| Formula | Space group | Case | Theory | Remark | Result | expt. |
|---|---|---|---|---|---|---|
| pyrite-type GeN2 | Pa-3 | -3% uniaxial strain along [111] | mBJ | - | electron effective mass 0.59 m0 | - |
| ordered Cd₀.₁₂₅Hg₀.₃₇₅Zn₀.₅Se | P3m1, no. 156 | - | r2SCAN+rVV10 | - | formation enthalpy -0.56 eV/atom | - |
| Co2Pt2Fe | Imm2 | - | PBEsol+DMFT | - | largest screened d-shell local moment in the paramagnetic phase 2.377 μB; largest equal-time local magnetic moment of any d shell 2.689 μB | - |
| MnNi₇ | Fm3̄m, no. 225 | at p = 8 GPa | hybrid DFT (HSE06) | - | volume per atom 10.8 A^3/atom | - |
| Mg₂Pt₂Ga₃ | C2/m, no. 12 | - | PET-OMat-S (machine-learned potential) | without LO-TO splitting | maximum zone-center phonon frequency (no LO-TO splitting) 263 1/cm | - |
| α-cristobalite GeO2 | P41212 | - | G0W0+BSE | - | binding energy of the first direct exciton 1.109 eV; index of refraction at 589 nm (excitons included) 1.605 | GeO2 (phase not stated): refractive index 2.016 (at 589 nm, cation coordination 6, mean if anisotropic) |
| B₂Al₅P₇ | R3m, no. 160 | at p = 8 GPa | hybrid DFT (HSE06) | - | calculated band gap 1.56 eV | - |
| C₄H₁₂P₁₀S₈ | P1̄, no. 2 | at p = 2 GPa | HSE06+D3 | - | calculated band gap 1.08 eV | - |
| SiO2 | C2/m | - | B3LYP | - | calculated smallest valence-to-conduction band gap at the same k-point 8.346 eV | SiO2 (P42/mnm): optical gap 8.75 eV (single crystal, 290 K, optical absorption threshold) |
| Sc3Hf3MnTeSe | P-6 | spins alternating (10-10) planes | DFT (r2SCAN) | doubtful: it includes the strain energy of another functional's geometry | energy referenced to the solution from a ferromagnetic initial guess 72.83 meV per Mn atom | - |
| Ti₃Ga₂ | P4/mbm, no. 127 | - | HSE03 | - | softest optical mode frequency at q = 0 (negative if unstable) 109.4 1/cm | - |
| CuCr₄AlSe₈ | F4̄3m, no. 216 | [110] axis strained uniaxially by +2% | DFT (LDA) | - | magnetic moment 0.85 Bohr magnetons per atom | - |
| Y₆As₂P₃Te | C2/m, no. 12 | - | DFT-PBEsol | - | volume per atom 23.5 A^3/atom | - |
| CsRb₂MnO₄ | I4̄2m, no. 121 | at p = 1 GPa | hybrid DFT (HSE06) | - | calculated band gap 3.78 eV | - |
| K3AlP2 | C2/c | - | MACE-MPA-0+D3(BJ) (machine-learned potential) | doubtful: it relaxed to a cell whose proportions differ from the given one's by over 8% | volume per atom 35.4 A^3/atom | K3AlP2 (P-1): volume 29.67 Å³/atom (diffraction) |
| SbAs₅S₃Se₆ | Cm, no. 8 | [100] axis strained uniaxially by +3% | HSEsol | - | calculated smallest valence-to-conduction band gap at the same k-point 1.010 eV | - |